Computed values

- Ge₂CO₂ (No. 119): LAK theoretical E_gap 2.1 eV
- 2H-GaP(101̄0), film thickness 6.7 Å: DFT (PBE) theoretical E_gap 1.6 eV [observed: GaP (P63mc): band gap = 2.19 eV (nanostructure, film, 10 K, photoluminescence excitation)]
- GeSiN2O (P21), (100) surface, 19.3 Å film: PBE0@PBE theoretical E_gap 5.2 eV
- SC16 GaAs (Pa-3), (110) surface, 4.9 Å film: DFT-LDA (remark: doubtful: the cells may differ in a second way, such as a distortion that only some of them made, so their differences needn't come from the stated change) theoretical E_gap 0.7 eV [observed: GaAs (phase not stated): band gap = 1.5 eV (single crystal, (110) face, n-type, tunneling gap at clean surface region, scanning tunneling spectroscopy)]
- CdZnSeTe(112̄0) (No. 156), film thickness 4.3 Å: HSE06@PBE theoretical E_gap 3.2 eV
- WMoO₄, ultrathin sheet: DFT (PBEsol) theoretical E_gap 1.2 eV
- Pb₄S₂SeTe(1 0 0) (No. 12), film thickness 7.0 Å: DFT (PBE) theoretical E_gap 0.5 eV
- InGa3O6 (R3): r2SCAN meta-GGA theoretical E_gap 2.9 eV [observed: (In0.25Ga0.75)2O3 (alloy): band gap = 4.55 eV (PLD film)]
- HgSe, (110) film, about 9 Å thick, with S for the outermost Se: r2SCAN meta-GGA theoretical E_gap 0.8 eV
- Pb₅S₂Se₃(1 0 0) (No. 139), film thickness 6.4 Å: DFT (PBEsol) theoretical E_gap 0.0 eV
- In3Al2GaAs3Sb3 (P31m): DFT (PBEsol) theoretical E_gap 0.0 eV
- wurtzite CdS(112̄0), film thickness 4.1 Å: HSE06@PBE theoretical E_gap 3.3 eV [observed: bulk CdS (P63mc): band gap = 2.4 eV (bulk)]